Within GGA-PBE, cubic antiperovskite SnSr3O (uniaxially strained by -2% along [110]) (remark: without LO-TO splitting) is found to have a highest optical phonon frequency at Γ of 252 cm-1. Co2CuO4 spinel was studied in PET-OMat-S (machine-learned potential), where its mean atomic volume equals 9.5 Å^3/atom. Co3Zr3Ge2Si [P-6] was studied in SevenNet-0 (machine-learned potential) (remark: without LO-TO splitting), where its highest optical phonon frequency at Γ equals 319 cm-1. FeSr2TeO6 [Fm-3m] was studied in SevenNet-l3i5 (machine-learned potential), where its mean atomic volume equals 13.4 Å^3/atom. Within DFT-LDA, ZnSnSe2 [P-6m2] is found to have a formation energy of -0.32 eV atom⁻¹. SnCdLi2Ge2 [R3m] was studied in GGA-PBE, where its mean atomic volume equals 22.3 Å^3/atom. ScYO3 [R-3c] was studied in PBE0, where its computed energy band gap equals 6.15 eV. Measurements on ScYO3 (amorphous) find a band gap of 6.0 eV (film). Within GGA-PBE, Y3LaO6 [R3] (biaxially strained by +1.2% in the (0001) plane) is found to have a directionally averaged hole effective mass (harmonic mean) of 1.877 m_0. ordered BaCl0.4Br1.6 [P4/n] was studied in GGA-PBEsol, where its D_calc equals 4.577 g/cm3, its ⟨dNN⟩ equals 3.178 angstrom, its a equals 11.86 angstrom, its c-axis length equals 7.211 angstrom and its mean bond length between the Ba site and its 8 nearest neighbours equals 3.254 angstrom. ScInO3 [Pm-3m] was studied in r2SCAN meta-GGA, where its mean atomic volume equals 13.0 Å^3/atom. Within RPBE, LaAs [F-43m] is found to have a Voigt–Reuss–Hill shear modulus of 5.03 GPa, a Young's modulus (Voigt–Reuss–Hill average) of 14.48 GPa and a ΔE relative to the B1 phase of 422.6 meV/atom. Ti2LaPbO6 [R32] was studied in PET-OMat-S (machine-learned potential), where its lowest zone-centre optic mode frequency (negative when imaginary) equals 40.46 cm-1. gamma-GaSe [R3m] was studied in PBE+D3(BJ), where its a equals 3.780 angstrom, its c-axis length equals 23.80 angstrom, its D_calc equals 5.032 g/cm3, its ⟨dNN⟩ equals 2.467 angstrom and its minimum distance from Ga to any other atom equals 2.451 angstrom. Measurements on it find a = 3.747, c = 23.91 Å (γ). Measurements on GaSe (phase not stated) find a density of 5.03 g/cm³ (298 K). CuFe [R-3m] was studied in MACE-MPA-0 (machine-learned potential), where its bulk modulus K equals 139 GPa. Within GGA-PBE, wurtzite LiF is found to have a computed energy band gap of 7.60 eV. As measured, LiF (rock salt, Fm-3m) has a band gap of 13.7 eV (mostly low-temperature values). Within GGA-PBE, Ni6FeMn [P4/mmm] (biaxially strained by -1.2% in the (110) plane) is found to have a mean atomic volume of 11.1 Å^3/atom. Within HSE06@PBE, zinc-blende GeC [F-43m] (biaxially strained by -2% in the (001) plane) is found to have a computed energy band gap of 2.20 eV. Within r2SCAN meta-GGA, Ga2Pd3Ti3B [Amm2] (fixed Ti3Ni3Ga2B cell) is found to have a D(E) averaged from about 0.2 eV below to about 0.2 eV above EF of 0.580 states/eV per atom. hexagonal close-packed Sr was studied in GGA-PBEsol, where its bulk modulus K equals 12 GPa. When Sr (Fm-3m) is measured, the bulk modulus is 12.4 GPa (quoted experiment). SnAl4 [R-3m] was studied in GGA-PBE, where its D_calc equals 3.904 g/cm3, its ⟨dNN⟩ equals 2.864 angstrom, its a equals 3.069 angstrom, its c-axis length equals 35.45 angstrom and its mean bond length between the Sn site and its 12 nearest neighbours equals 3.120 angstrom. ScGaAlN3 [P3m1] was studied in GLLB-SC, where its electron effective mass m* equals 0.55 m_0. Within GGA-PBE, Co7Fe [Cmm2] (uniaxially strained by +1% along [010]) is found to have a mean atomic volume of 11.0 Å^3/atom. Within HSE03, a sheet of Sn2TiS6 is found to have an electron affinity χ of 5.60 eV. Within GGA-PBEsol, TiN [P-6m2] is found to have a formation energy of -1.60 eV atom⁻¹. In experiments on TiN (Fm-3m), the formation enthalpy is -337.86 kJ/mol (298 K). ScLiN2I2 [P2_1/c] was studied in DFT-LDA (remark: doubtful: it includes the strain energy of another functional's geometry), where its formation energy equals -1.03 eV atom⁻¹. cubic SnRb2Br6 (biaxially strained by +3% in the (110) plane) was studied in GGA-PBEsol, where its mean atomic volume equals 34.8 Å^3/atom. Within r2SCAN meta-GGA, Y3GeN3O2 [Fmm2] (+1.5% biaxial strain in the (001) plane, other dimensions held) is found to have an electron effective mass m* of 0.72 m_0. Within rev-vdW-DF2, Zr2Mo3C3Sn2 [P3m1] is found to have a D_calc of 6.864 g/cm3, a ⟨dNN⟩ of 2.292 angstrom, an a of 3.351 angstrom, a c-axis length of 18.51 angstrom and an average distance from the Zr site to its first coordination shell of 2.872 angstrom. rutile-type NiF2 (biaxially strained by +1% in the (001) plane) was studied in DFT-LDA (remark: doubtful), where its lowest zone-centre optic mode frequency (negative when imaginary) equals 122.3 cm-1. Sn2WHfO8 [Pmmm] was studied in MACE-MPA-0 (machine-learned potential), where its mean atomic volume equals 12.7 Å^3/atom. Within GGA-PBEsol, ordered W0.25Mo0.75 [P2/m] is found to have an a of 2.720 angstrom, a unit cell dimension b of 4.433 angstrom, a c-axis length of 5.202 angstrom, a D_calc of 12.68 g/cm3, a ⟨dNN⟩ of 2.714 angstrom and a conventional unit cell angle β of 100.1 deg. RuNiCo3 [I4mm] was studied in GGA-PBE, where its D_calc equals 9.537 g/cm3, its ⟨dNN⟩ equals 2.454 angstrom, its a equals 2.947 angstrom, its c-axis length equals 13.49 angstrom and its average distance from the Co site to its first coordination shell equals 2.612 angstrom.